DFT results

KIn2CP (space group P4mm, no. 99) / DFT (LDA) (remark: doubtful: it relaxed to a cell whose proportions differ from the given one's by over 8%) / bulk elastic modulus 33 GPa
AgIn (space group C2/m) / DFT-PBEsol / bulk elastic modulus 69 GPa
Mg3Sb2 (space group P-3m1, no. 164) / DFT-PBEsol / bulk elastic modulus 46 GPa; vs experiment: bulk modulus 36.4 GPa (resonant ultrasound spectroscopy)
Ti2TaMoSi4 (space group Pmm2, no. 25) / PET-OMat-S (machine-learned potential) / bulk elastic modulus 158 GPa
RuNiCo2 (space group R3m) / MACE-MPA-0 (machine-learned potential) / bulk elastic modulus 224 GPa
CdZnO2 (space group R-3m, no. 166) / SevenNet-0 (machine-learned potential) / bulk elastic modulus 156 GPa
RuNiCu (space group I4mm) / DFT-PBEsol / bulk elastic modulus 231 GPa
rock-salt HgTe (space group Fm-3m), started as rocksalt / DFT-PBEsol / bulk elastic modulus 60 GPa; vs experiment: HgTe (F-43m): bulk modulus 42.3 GPa